| Crystal | Space group | Case | Method | Volume [A^3/atom] | experiment |
|---|---|---|---|---|---|
| rhombohedral KYTe₂ (potassium yttrium telluride) | R-3m, no. 166 | - | DFT (LDA) | 33.0 | - |
| body-centered cubic Ta | - | - | DFT-PBE | 18.3 | volume = 18.01 Å³/atom (diffraction) |
| rutile OsO₂ | - | - | SevenNet-l3i5 (machine-learned potential) | 11.0 | volume = 10.75 Å³/atom (diffraction) |
| trigonal NbVSi (niobium vanadium silicide) | P3m1, no. 156 | - | DFT-PBE | 16.1 | - |
| cubic ordered Al₀.₇₅Ga₀.₂₅Sb | P-43m, no. 215 | - | DFT-PBEsol | 29.2 | - |
| B1 AgBr | - | - | r2SCAN+D3(BJ) | 23.7 | volume = 24.07 Å³/atom (diffraction) |
| half-Heusler TiCoSb | - | biaxial ε∥ = -1.2%, (001) plane | rVV10 | 17.1 | - |
| B2 TiOs | Pm-3m | - | DFT (LDA) | 14.0 | volume = 14.61 Å³/atom (diffraction) |